YbGa4 (I4/mmm): theory against experiment

### Volume
| source | value | notes |
|---|---|---|
| expt. | 20.07 Å³/atom | diffraction |
| r2SCAN meta-GGA | 19.36 Å³/atom | calculated |